Computed values

Crystal	Space group	Case	Theory	Remark	Result	measured
Ga₄AsBi₃	#38	Ge(As), 1 in every 4 substituted	DFT (r2SCAN)	-	density of states within about 0.4 eV of the Fermi level 0.148 states/eV per atom	-
KMnS₂	#15	(001) surface plane, 9.7-Å-thick slab	DFT-LDA	-	work function 4.71 eV	-
KNa₄Ba	#187	Ba(Na)⁰ (site 3 of 3), 36-atom simulation cell, with respect to the elemental phases	DFT (PBEsol)	-	defect formation energy 0.43 eV	-
B2SbAs	R3m	-	DFT (r2SCAN)	-	lattice constant a 3.560 Å; lattice constant c 34.88 Å; density 5.682 g/cm³; mean distance to the nearest neighbour 2.131 Å; mean distance from B to its 4 nearest neighbours 2.181 Å	-
Zr₂Sn₂S₅Se₃	#6	-	PET-OMAD-S+D3(BJ) (machine-learned potential)	without LO-TO splitting	top optical phonon 325 cm⁻¹	-
ScInAlN₃	#107	-	DFT (PBE)	-	volume 11.2 Å³ per atom	-
TaCu	#166	(10-10) surface plane, 6.4-Å-thick slab	DFT (PBEsol)	-	mean distance to the nearest neighbour 2.605 Å; distance between the film's outermost nuclei 5.787 Å; shortest distance between two atoms 2.464 Å	-
HfTiBN	R3m	C substituting for N, 25% C	DFT (PBEsol)	-	lattice constant a 3.163 Å; lattice constant c 15.87 Å; mean distance from the doped site to its 6 nearest neighbours 2.222 Å; change in volume per atom 0.798 %	-
InB2N3	P63/mcm	-	MACE-MPA-0 (machine-learned potential)	doubtful: it includes the strain energy of another functional's geometry	energy of formation -0.46 eV per atom	-
MgCoGeO₄	#74	-	DFT (PBE)	-	calculated widest gap near the Fermi level 0.738 eV; calculated gap between filled and empty levels 0.614 eV	-
Ti2AgIn	P4mm	(110) surface, 7.0 Å film	revPBE	-	work function 3.76 eV	-
MoP2	Cmc21	Se substituting for P (4-fold site), 1 in 24	DFT (PBE)	-	density of states within about 0.4 eV of the Fermi level 0.185 states/eV per atom	-
InGa2Sb3	I-4m2	(100) surface, 8.8 Å film	PBEsol+D3(BJ)	-	electron affinity 4.04 eV	-
CdCl2	R-3m	sheet, 3 layers	DFT-LDA	-	calculated smallest direct gap 3.438 eV	bulk CdCl2 (R-3m): band gap 6.4 eV (single crystal, near-normal-incidence reflectance)
TaSiC₂	#156	Si(C)⁰ (site 5 of 6), 36-atom simulation cell, with respect to the elemental phases	PET-MAD-S 1.6 (machine-learned potential)	-	defect formation energy 3.29 eV	-
HfZrS₃Te	-	atomically thin sheet	DFT-LDA	doubtful	electron affinity 5.25 eV	-
Zr2VN3	P-3m1	(10-10) surface, 5.4 Å film	DFT (PBEsol)	doubtful	mean distance to the nearest neighbour 2.009 Å; distance between the film's outermost nuclei 4.173 Å; shortest distance between two atoms 1.848 Å	-
BaPtP	#198	Te(P), 1 in every 8 substituted	DFT (PBE)	-	substitution energy 0.41 eV	-
IrPdGe	P4/nmm	(100) surface, 3.8 Å film	DFT (PBEsol)	-	work function 5.06 eV	-
ScNbSi₂	#31	(010) surface plane, 13.9-Å-thick slab	DFT-LDA	doubtful: it includes the strain energy of another functional's geometry	surface energy 2.03 J/m²	-
CrSi	P213	(001) surface, 9.1 Å film	DFT (r2SCAN)	doubtful: it includes the strain energy of another functional's geometry	surface energy 2.28 J/m²	-
Cs₂SrPbF₆	#225	-	DFT (PBE)	-	volume 23.0 Å³ per atom	-
β-TaNO	-	(001) surface plane, 10.1-Å-thick slab	BLYP	-	ionization potential 6.69 eV	-
WMoSe₂Te₂	#187	-	rev-vdW-DF2	-	lattice constant a 3.419 Å; lattice constant c 13.55 Å	-
Mg2STe	P3m1	neutral Mg interstitial, 32-atom cell	DFT (PBEsol)	-	largest shift of a host atom 0.382 Å	-
PdPtSe₂S₂	#2	atomically thin sheet, thickness 1 layer	DFT-LDA	-	cleavage energy 0.43 J/m²	-
CoNiPtSi₆	#44	-	DFT (r2SCAN)	doubtful: it includes the strain energy of another functional's geometry	energy of mixing from CoNi2Si6 and CoPt2Si6 in the Immm structure 13.55 meV/atom	-
rock-salt YSe	Fm-3m	P substituting for Se, 6.25% P	DFT (r2SCAN)	-	lattice constant a 5.757 Å; mean distance from the doped site to its 6 nearest neighbours 2.738 Å; change in volume per atom -0.107 %	-
Al₄PAs₂Sb	#160	-	MACE-MPA-0 (machine-learned potential)	without LO-TO splitting	top optical phonon 393 cm⁻¹	-
CaBe₂Ge₂	#129	-	MACE-MPA-0 (machine-learned potential)	-	volume 16.1 Å³ per atom	volume 16.03 Å³/atom (diffraction)
In₁₀Al₂AsPSb₁₀	#1	-	DFT-LDA	-	energy of formation -0.10 eV per atom	-
AgBi₂S₃Br	#11	(010) surface plane, 8.0-Å-thick slab	HSE06@PBE	-	calculated band gap 1.78 eV	-